Computed values

| Compound | Symmetry | Case | Theory | Remark | Result | observed |
|---|---|---|---|---|---|---|
| hexagonal ordered Cs2.5K0.5P | P-6m2, No. 187 | - | SevenNet-0 (machine-learned potential) | - | E_f -0.2 eV per atom | - |
| monoclinic Cu3 Ir1 | C2/m, No. 12 | - | PET-MAD-S 1.6 (machine-learned potential) | - | mean atomic volume 12 Å³ per atom | - |
| HgCl2 | Pnma | +1.5% biaxial strain in the (100) plane | RS-DDH | - | theoretical Eg 5.5 eV | unstrained HgCl2 (Pnma): band gap 4.4 eV |
| hexagonal dihafnium silicide | P-62m, No. 189 | - | BEEF-vdW | - | bulk elastic modulus 143 GPa | - |
| hexagonal ordered Si0.5Sn0.5 | P6_3mc, No. 186 | +2% biaxial strain in the (0001) plane | B3PW91 | - | theoretical Eg 0.9 eV | - |
| tetragonal Ga10 La2 Pt1 | I4/mmm, No. 139 | - | r2SCAN meta-GGA | - | mean atomic volume 20 Å³ per atom | - |
| NaTbO2 | C2/m | P2/m order with 50% unlike pairs | r2SCAN meta-GGA | - | net magnetic moment μ 1.5 μB per atom | - |
| tetragonal Br1 F1 Rb1 | I4/mmm, No. 139 | - | DFT (PBEsol) | - | ε(0) 9 | - |
| Cs4PtO4 | C2/m | - | SevenNet-0 (machine-learned potential) | - | bulk elastic modulus 25 GPa | - |
| trigonal Cd5 S3 Se3 Zn1 | P3m1, No. 156 | -1.5% biaxial strain in the (10-10) plane | HSE06@PBE | - | theoretical lowest direct bandgap 1.522 eV | - |
| tetragonal Co3 Fe3 Pt2 | P4mm, No. 99 | - | PBEsol+DMFT | - | largest screened d-shell local moment in the paramagnetic phase 2.440 μ_B; highest instantaneous on-site magnetic moment of the d electrons 2.719 μ_B | - |
| rhombohedral ordered MgS0.5Te0.5 | R3m, No. 160 | - | r2SCAN meta-GGA | - | volumetric mass density 3.115 g/cm³; ⟨dNN⟩ 2.551 Å; a 4.280 Å; lattice constant c 63.00 Å; mean Mg-site bond distance (CN = 4) 2.630 Å | - |
| YAu4Cu2 | I4/mmm | - | PET-OMAD-S (machine-learned potential) | - | E_f -0.4 eV per atom | - |
| Hf3ZrCu4 | P4/mmm | - | WC | - | theoretical Eg 0.0 eV | - |
| C10H2F4O2S | P-1 | - | PBEsol+D3(BJ) | - | mean atomic volume 11 Å³ per atom | volume 11.88 Å³/atom (120 K, diffraction) |
| rhombohedral Mg1 O8 Pd4 | R-3m, No. 166 | - | DFT (PBEsol) | - | D(E) averaged from about 0.4 eV below to about 0.4 eV above EF 0.621 states/eV per atom | - |
| cubic Pt7 V1 | Fm-3m, No. 225 | - | r2SCAN meta-GGA | - | D(E) averaged from about 0.2 eV below to about 0.2 eV above EF 1.278 states/eV per atom; spin polarization near the Fermi level 28.88 %; arithmetic mean of the Voigt and Reuss shear moduli 76.70 GPa; polycrystalline Young's modulus (Hill) 209.3 GPa; C11 334.9 GPa; C12 217.7 GPa | - |
| trigonal ordered Ga0.5Al0.5Sb0.625As0.375 | P3m1, No. 156 | -1.5% biaxial strain in the (11-20) plane | r2SCAN meta-GGA | - | a 4.177 Å; lattice constant c 27.39 Å; volumetric mass density 4.837 g/cm³; ⟨dNN⟩ 2.538 Å; minimum distance from As to its nearest neighbors 2.448 Å; largest As–ligand distance in the first coordination shell 2.543 Å | - |
| Sn5SiC4 | Cm | - | OFR2 | - | D(E) averaged from about 0.2 eV below to about 0.2 eV above EF 0.327 states/eV per atom | - |
| monoclinic Rh1 Sn1 Te1 | P2_1/c, No. 14 | at 0.5 GPa | rMS-RPBEl | - | theoretical lowest direct bandgap 0.426 eV | - |
| tetragonal Ce4 Cu1 In3 | P4/mmm, No. 123 | - | optPBE-vdW | doubtful: it includes the strain energy of another functional's geometry | E_f -0.3 eV per atom | - |
| orthorhombic B2 Ti1 V1 | Pmc2_1, No. 26 | at 5 GPa | r2SCAN meta-GGA | - | D(E) averaged from about 0.2 eV below to about 0.2 eV above EF 0.401 states/eV per atom | - |
| rhombohedral ordered Cd0.4Zn0.6S0.2Se0.8 | R3m, No. 160 | - | Stillinger-Weber (force field) | - | lowest optical phonon frequency at Γ (imaginary shown as negative) 40.58 cm-1 | - |
| monoclinic ordered In0.75Ga0.25P0.75Sb0.25 | Cm, No. 8 | - | DFT-LDA | - | theoretical Eg 0.0 eV | - |
| tetragonal Mo5 Ta1 Ti1 V1 | I4mm, No. 107 | - | PET-OMat-S (machine-learned potential) | - | mean atomic volume 16 Å³ per atom | - |
| orthorhombic C2 Cl2 F1 N1 S1 | P2_12_12_1, No. 19 | +2.4% biaxial strain in the (001) plane | HSEsol | - | theoretical Eg 5.2 eV | - |
| monoclinic As2 Pb1 Sb2 Sn1 Zn2 | C2, No. 5 | - | r2SCAN meta-GGA | - | mean atomic volume 29 Å³ per atom | - |
| Ba3Ga4Si2 | C2/m | - | r2SCAN meta-GGA | - | mean atomic volume 27 Å³ per atom | - |
| trigonal ordered W0.5Mo0.5Si2C3 | P3m1, No. 156 | - | SevenNet-0 (machine-learned potential) | - | E_f 0.0 eV per atom | - |
| tetragonal Al1 Hf2 V1 | P4/mmm, No. 123 | on the lattice of Hf2VIn | r2SCAN meta-GGA | - | net magnetic moment μ 0.5 μB per atom | - |
| orthorhombic Ga2 N1 P1 | Pmn2_1, No. 31 | - | HSE06 hybrid DFT | - | E_f -0.3 eV per atom | - |
| SbAl4PAs4 | Imm2 | - | r2SCAN meta-GGA | - | E_f -0.4 eV per atom | - |